Calculated properties

compound  symmetry  case  method  remark  result  experiment
monoclinic K2FeGe3Se8  P2_1  -  PBEsol  -  lattice constant a 7.388 Å; lattice constant b 12.128 Å; lattice constant c 17.442 Å; cell angle β 95.87 degrees  -
chalcopyrite CuGaS2  I-42d  -  r²SCAN, at 300 K with vibrations  -  volume 19 Å³ per atom  volume 18.75 Å³/atom (diffraction)
ScAlO3 perovskite  Pnma  -  r²SCANh  -  formation energy -3.6 eV per atom  -
hexagonal perovskite Ba3MgSb2O9  -  -  r2SCAN  -  electronic permittivity 3.69  -
hexagonal Zr5Sn3  P6_3/mcm  -  PBE  -  volume 23 Å³ per atom  -
K2Mn(SO4)2·2H2O  P-1  -  B3LYP  -  formation energy -1.6 eV per atom  K2Mn(SO4)2(H2O)2 (phase not stated): formation enthalpy -743.7 kcal/mol (298 K)
triclinic K2Au2SnS4  P-1  -  B3LYP  -  theoretical band gap 3.3 eV  band gap 2.78 eV
rhombohedral YbFe2O4  R-3m  -  revPBE+D3  D3 may have made this false  formation energy -1.8 eV per atom  -
AgGaTe2  I-42d  on the r2SCAN+rVV10 structure  HSE06, changed by as much as spin-orbit coupling changes the semilocal one  -  theoretical band gap 1.1 eV  band gap 1.15 eV
monoclinic WCl4 (tungsten tetrachloride)  C2/m  -  optB86b-vdW  -  theoretical least direct gap 0.23 eV  -
cubic SrGeO3 (strontium germanate)  Pm-3m  -  r²SCAN+D4  -  bulk modulus 196 GPa  bulk modulus 194 GPa (powder X-ray diffraction in a diamond anvil cell)
hexagonal sodium antimonide  -  -  r²SCANh  -  theoretical band gap 1.3 eV  band gap 1.1 eV (hexagonal, Na3As type, n-type)
A-type Pr2O3  P-3m1  -  B3LYP  4f levels left out  theoretical band gap 5.5 eV  band gap 3.9 eV (single crystal, optical absorption edge)
β-lead(IV) oxide  P4_2/mnm  -  r²SCANh  -  lattice constant a 4.959 Å; lattice constant c 3.382 Å  a = 4.956, c = 3.387 Å (β, rutile type)
cubic thallium(I) iodide  -  -  vdW-DF2  -  theoretical least direct gap 2.11 eV  TlI (Cmcm): band gap 2.8 eV
orthorhombic silicon diselenide  -  -  vdW-DF2  -  formation energy -0.3 eV per atom  formation enthalpy -180 kJ/mol (298 K, thermochemical tables)